Calculated properties

1. HfSe2 (hafnium(IV) selenide), atomically thin sheet: DFT (PBE) E_vac − E_VBM 5.57 eV
2. fluorite cadmium difluoride, 8 GPa: PBE+D3 computed minimum direct energy gap 3.676 eV [observed: CdF2 (Fm-3m) at ambient pressure: smallest direct gap 8.4 eV]
3. Ge2SiN4 [Pm]: DFT (PBEsol) (remark: doubtful) heat of formation -0.55 eV per atom
4. intermetallic IrCu2Al [Cmmm]: vdW-DF-cx computed bandgap 0.00 eV
5. lanthanum bismuth titanium oxide (LaBiTi2O6) [P4/mmm]: rSCAN computed bandgap 0.00 eV
6. intermetallic Hf2V [P-3m1], ε_biax = +2% in the (0001) plane: r2SCAN meta-GGA mean density of states in a window of roughly ±0.2 eV centred on EF 0.912 states/eV per atom
7. Mo4S4SeTe3 [Cm], -1.6% biaxial strain in the (100) plane: PBE+D3(BJ) cell length a 26.61 angstrom, unit-cell edge length b 3.236 angstrom, unit-cell parameter c 5.589 angstrom, crystal density 6.870 g/cm3, mean distance to the closest neighbouring atom 2.482 angstrom, shortest bond length from Te to its first coordination sphere 2.682 angstrom
8. tantalum vanadium carbide (Ta2VC2) [R-3m]: DFT (PBEsol) atomic volume 11.7 Å³ per atom
9. indium gallium aluminum phosphide (InGaAlP3) [Imm2], ε_biax = +3% in the (001) plane: HSE06@PBE computed bandgap 1.96 eV
10. rock-salt YN [Fm-3m], +0.8% uniaxial strain along [110]: RPBE atomic volume 15.1 Å³ per atom [observed: unstrained YN (Fm-3m): volume 14.50 Å³/atom (diffraction)]
11. intermetallic IrCu3 [Cmmm]: DFT (PBEsol) heat of formation 0.14 eV per atom
12. BaPO3 [P21/c], +3% axial strain along [100] at fixed cross-section: rSCAN computed minimum direct energy gap 5.663 eV
13. Ni4Si3Ge [Pm], +1% strain applied along the [100] axis: PET-MAD-S 1.6 (machine-learned potential) E_strained − E_unstrained 0.443 meV/atom, uniaxial stress (+ tensile, − compressive) 1.183 GPa
14. tantalum iron sulfide (Ta3FeS6) [P6322], nonmagnetic calculation: DFT (PBE) cell length a 5.735 angstrom, unit-cell parameter c 11.64 angstrom, crystal density 7.923 g/cm3, mean distance to the closest neighbouring atom 2.358 angstrom [observed: Ta3FeS6 (ordered 2s-NbS2 superstructure, P6322): a = 5.739, c = 12.289 Å (X-ray powder diffraction)]
15. cubic CsPbBr3 [Pm-3m]: DFT (PBEsol) computed bandgap 1.38 eV
16. sodium lithium antimonide (NaLi5Sb2) [P3m1]: PET-OMat-S+D3(BJ) (machine-learned potential) single-crystal elastic constant C44 15.27 GPa, Voigt-Reuss-Hill Poisson ratio ν_VRH 0.188, longitudinal wave velocity of the polycrystalline aggregate 4.358 km s⁻¹, polycrystalline shear wave velocity 2.702 km s⁻¹, elastic Debye temperature θD 327.6 K